Crystal & Symmetry & Case & Functional & Remark & Result & experimental value \\
\hline
tetragonal CdZnTe$_{2}$ & I$\bar{4}$2d, #122 & - & DD-RSH-CAM with spin-orbit coupling & - & calculated band gap 2.01 eV & - \\
BaCaZr2O6 & Imm2 & - & r2SCAN meta-GGA & - & formation energy -3.55 eV/atom & - \\
orthorhombic Ca$_{2}$Rh$_{3}$Ge$_{5}$ & Ibam, #72 & (010)-oriented surface & r2SCAN meta-GGA & - & surface energy 1.00 J/m2 & - \\
cubic YPtSb & F$\bar{4}$3m, #216 & - & r2SCAN+rVV10 & - & volume 23.6 Å³/atom & volume = 23.05 Å³/atom (diffraction) \\
orthorhombic BiInS$_{3}$ & Pnma, #62 & - & r2SCAN+rVV10 & - & net magnetic moment 0.00 μB/atom & - \\
tetragonal Na$_{4}$RuO$_{4}$ & I4/m, #87 & - & r2SCAN meta-GGA & the magnetic order is undecided & net magnetic moment 0.00 μB/atom & - \\
monoclinic Sc$_{2}$SnO$_{5}$ & C2/c, #15 & (110)-oriented surface & r2SCAN meta-GGA & - & surface energy 1.12 J/m2 & - \\
Mg2MoO4 & P4122 & - & r2SCAN+U & - & net magnetic moment 0.00 μB/atom & - \\
monoclinic CoSnAs & P2$_{1}$/c, #14 & - & r2SCAN+rVV10 & - & formation energy -0.10 eV/atom & - \\
scheelite ZrGeO$_{4}$ & - & neutral vacant O site (Va$_\text{O}$), at the O-rich extreme & HSE06 hybrid DFT & - & formation energy 4.22 eV & - \\
La3BiO6 & I213 & - & r2SCAN, with faces that a learned potential relaxed and DFT didn't & - & formation energy of a 5 nm particle, from slabs that a learned potential relaxed and DFT didn't -2.930 eV per atom & - \\
LaYO2(O2) & Cm & - & r2SCAN meta-GGA & - & bulk modulus 141 GPa & - \\